crystal; symmetry; case; functional; remark; result; lab value
zinc oxide; -; -; PBE+D3(BJ); -; "density 5.599 g/cm³; mean distance to the nearest neighbour 1.985 Å; lattice constant a 3.256 Å; lattice constant c 5.257 Å; shortest distance from Zn to another atom 1.985 Å"; density 5.675 g/cm³ (wurtzite, 298 K, X-ray), a = 3.252, c = 5.203 Å
CrB-type CaSi; Cmcm; -; SevenNet-0 (machine-learned potential); -; volume 23.7 Å³ per atom; volume 24.22 Å³/atom (diffraction)
Sn₂CSi₅; Cmm2; at 3 GPa; r2SCAN; -; "longest distance from Sn to its first shell of neighbours 2.522 Å; change in volume -3.057 %"; -
Hf2GeSiO8; Pm; -; PW91; -; hole mass (harmonic mean over directions) 1.789 m_e; -
LiCd₅O₃F₅; R3m; +1% biaxial strain in the (0001) plane; PBEsol; -; electron effective mass 0.25 electron masses; -
SrPbO3; Pm-3m; -; r2SCAN; doubtful: it includes the strain energy of another functional's geometry; energy relative to the Cmcm structure 103.1 meV/atom; -
Ti2SSe3; P-3m1; P-3m1 order with 12% unlike pairs; r2SCAN+rVV10; doubtful: it includes the strain energy of another functional's geometry; energy relative to the P3m1 order -0.286 meV/atom; -
lithium palladium arsenide LiPd₂As; Fm3̄m; -; PBE; -; volume 14.6 Å³ per atom; -
tin copper oxide SnCuO₂; -; ultrathin sheet, +2.4% uniaxial strain in its plane, at right angles to a shortest lattice vector, other dimensions held; PBE; -; "mean distance to the nearest neighbour 2.040 Å; height between the outermost atoms 1.497 Å; shortest distance from O to its first shell of neighbours 1.956 Å; longest distance from O to its first shell of neighbours 1.994 Å"; -
Sn₂CGe; P4̄m2; -; optB88-vdW; -; bulk modulus 62 GPa; -
magnesium lead fluoride MgPbF₄; Pmn2₁; -; HSE06@PBE; -; computed smallest direct gap 5.984 eV; -
gallium aluminum oxide Ga₃AlO₆; Cm; -; GW (G0W0 from PBEsol); -; computed smallest direct gap 4.471 eV; Al0.5Ga1.5O3 (alloy, monoclinic beta, C2/m): band gap 5.15 eV (film, XPS energy loss onset)
NbSiC₂; P3m1; -; r2SCAN; -; "density of states within about 0.2 eV of the Fermi level 0.210 states/eV per atom; shear modulus (Hill average) 83.87 GPa; Young's modulus (Hill average) 221.4 GPa; elastic constant C11 363.7 GPa; elastic constant C12 105.5 GPa; elastic constant C13 127.3 GPa"; -
Ru-Co-Ni-Al compound RuCoNi₂Al₄; Pmmm; -; PET-OMat-S (machine-learned potential); -; formation energy -0.66 eV per atom; -
1T-niobium diselenide; P3̄m1; -; r2SCAN; -; "density of states within about 0.2 eV of the Fermi level 0.617 states/eV per atom; mean Fermi velocity 4.411 10⁵ m/s"; -
Ta-Nb compound Ta₅Nb; P2/m; +2.4% uniaxial strain along [001], other dimensions held; PBEsol; -; computed band gap 0.00 eV; -
Ni₆GeSi; P4/mmm; -2% uniaxial strain along [001]; PBE; doubtful; density of states within about 0.2 eV of the Fermi level 0.482 states/eV per atom; -
ilmenite potassium metaantimonate; -; on the lattice of AgSbO3; PBE0@PBE; -; computed smallest direct gap 5.577 eV; -
AgAlSSe; R3m; -; PBE; -; formation energy -0.56 eV per atom; -
BaPbNb2O6; P4/mmm; -; r2SCAN; -; density of states within about 0.2 eV of the Fermi level 0.290 states/eV per atom; -
W₂NbCN₂; Pm; -; PET-MAD-S 1.6 (machine-learned potential); -; lowest optical phonon at the zone centre (negative if imaginary) 131.3 cm⁻¹; -
defect chalcopyrite mercury gallium selenide; -; +2% biaxial strain in the (001) plane; r2SCAN; -; volume 26.6 Å³ per atom; -
lanthanum ruthenium silicide LaRu₃Si₂; P6/mmm; on the lattice of ThRu3Si2; PBEsol; -; "mean distance to the nearest neighbour 2.545 Å; mean distance from the La site to its 20 nearest neighbours 3.312 Å"; -
MoGeSi; P2₁/m; -; PBEsol; -; density of states within about 0.4 eV of the Fermi level 0.132 states/eV per atom; -
In2PAs; P-4m2; -; PBEsol; -; "density 5.202 g/cm³; mean distance to the nearest neighbour 2.577 Å; lattice constant a 4.232 Å; lattice constant c 5.980 Å; mean distance from the In site to its 4 nearest neighbours 2.591 Å"; -
tungsten ruthenium oxide WRu₃O₈; Pmmm; +0.5% biaxial strain in the (001) plane; PBEsol; -; "density of states within about 0.4 eV of the Fermi level 0.743 states/eV per atom; energy relative to the unstrained cell 0.873 meV/atom; mean in-plane stress, positive in tension 3.149 GPa"; -
potassium manganese iodide KMnI₃; P6₃/mmc; -; PBE; -; formation energy -0.95 eV per atom; -
8H-silicon carbide; P6₃mc; +1% uniaxial strain along [1-100], other dimensions held; PBE; -; "energy relative to the unstrained cell 1.530 meV/atom; uniaxial stress, positive in tension 4.736 GPa"; -
vanadium tungsten silicide VWSi₄; Cmmm; -0.5% uniaxial strain along [100]; PET-OMAD-S (machine-learned potential); -; "energy relative to the unstrained cell 0.402 meV/atom; uniaxial stress, positive in tension -1.993 GPa"; -
MoP; P-6m2; -; PBE; without LO-TO splitting; highest zone-center phonon 399 cm⁻¹; highest zone-centre phonon 409 cm⁻¹ (single crystal, Raman at room temperature)
magnesium lead sulfide MgPbS₂; R3m; -; WC; without LO-TO splitting; highest zone-center phonon 323 cm⁻¹; -
Pt-Zn-Sn compound PtZnSn₂; P3̄m1; -; SevenNet-0 (machine-learned potential); -; volume 21.8 Å³ per atom; -